Compound, Space group, System, Method, Result, measured
zincblende GaN, F-43m, uniaxial strain ε = +1.5% along [111], PBEsol on HSE06 bands + spin-orbit coupling, directionally averaged electron mobility at 300 K 2140 cm²/Vs; μ_e along the stress axis at 300 K 2226 cm²/Vs; mean electron mobility transverse to the applied stress at 300 K 2097 cm²/Vs; hole mobility μ_h at 300 K (averaged over directions) 110.5 cm²/Vs; hole mobility along the stress direction at 300 K 45.21 cm²/Vs; average hole mobility perpendicular to the stress at 300 K 143.1 cm²/Vs, "unstrained GaN (zincblende, F-43m): hole mobility 350 cm²/(V s) (300 K); unstrained GaN (β, F-43m): electron mobility 760 cm²/(V s) (300 K, Hall mobility, relatively pure samples)"
Ba2OsO6, P-3m1, -, HSE, calculated band gap 2.2 eV, -
GaAl2P3, P3m1, -, HSEsol, calculated smallest valence-to-conduction band gap at the same k-point 2.945 eV, -
ScCuS2, R3m, -, DD-PBE0+SOC, calculated band gap 1.3 eV, ScCuS2 (P3m1): band gap 1.8 eV (optical absorption)